Computed values

## trigonal GeSi2 (P3m1, no. 156)
DFT-PBEsol results
volume: 21.0 Å^3/atom

## monoclinic BrF5Li6 (P2/m, no. 10), at 2 GPa
DFT (LDA) results
electron band mass: 0.75 m₀

## CsNbWO6 (Imma), +1.5% biaxial strain in the (100) plane
DFT-PBEsol results
unit cell dimension a: 7.271 Å
cell parameter along the b axis: 7.487 Å
unit-cell parameter c: 10.57 Å
density: 5.836 g/cm³
average nearest-neighbor distance: 2.081 Å
smallest first-neighbour distance of cesium: 3.281 Å

## hexagonal tungsten titanium telluride WTiTe4 (P-6m2, no. 187)
rev-vdW-DF2 results
density: 7.845 g/cm³
average nearest-neighbor distance: 2.758 Å
unit cell dimension a: 3.619 Å
unit-cell parameter c: 13.85 Å
average Ti-site bond length (6 nearest neighbors): 2.766 Å

## orthorhombic intermetallic ZrAu4 (Pnma, no. 62), +3.38% shear strain between [100] and [010]
EAM (force field) results
total energy per atom referenced to zero strain: 1.213 meV/atom
shear stress τ: 0.601 GPa

## TiSnSe4, sheet
DFT-PBEsol results
unit cell dimension a: 3.578 Å
cell parameter along the b axis: 6.537 Å
average nearest-neighbor distance: 2.581 Å
thickness t measured between outermost atomic centres: 3.143 Å
smallest first-neighbour distance of selenium: 2.559 Å
maximum first-shell bond length around selenium: 2.736 Å

## tetragonal ordered InAs0.5Sb0.5 (P-4m2, no. 115)
HSE03+SOC results
remark: doubtful: so small a gap may close between the k-points
theoretical band-gap energy: 0.07 eV
measured: InAs0.5Sb0.5 (alloy, zinc blende, F-43m): band gap 0.11 eV (film, 5 K, magneto-infrared transmission)

## D03 triiron silicide
PET-OMat-S (machine-learned potential) results
polycrystalline longitudinal sound velocity: 6.544 km/s
isotropic aggregate VS: 3.599 km/s
ΘD (elastic): 539.5 K
measured: Debye temperature 477 K

## monoclinic MoS2Se2W (Pm, no. 6), -1% biaxial strain in the (001) plane
DFT-HSE06 results
theoretical band-gap energy: 1.24 eV
measured: MoS2Se2W (alloy, P63/mmc): optical gap 1.74 eV (nanostructure, UV-Vis absorbance)

## rhombohedral lanthanum scandium lutetium oxide LaSc2LuO6 (R3, no. 146)
r2SCAN+D3(BJ)-ATM results
electron band mass: 1.78 m₀

## monoclinic PtS2Se2Sn (Pm, no. 6), at 2 GPa
PBE+D3(BJ) results
remark: without LO-TO splitting
top zone-centre optical mode: 315 cm⁻¹

## rhombohedral cesium lithium bismuth oxide CsLiBi2O6 (R3, no. 146)
MACE-MPA-0 (machine-learned potential) results
volume: 15.7 Å^3/atom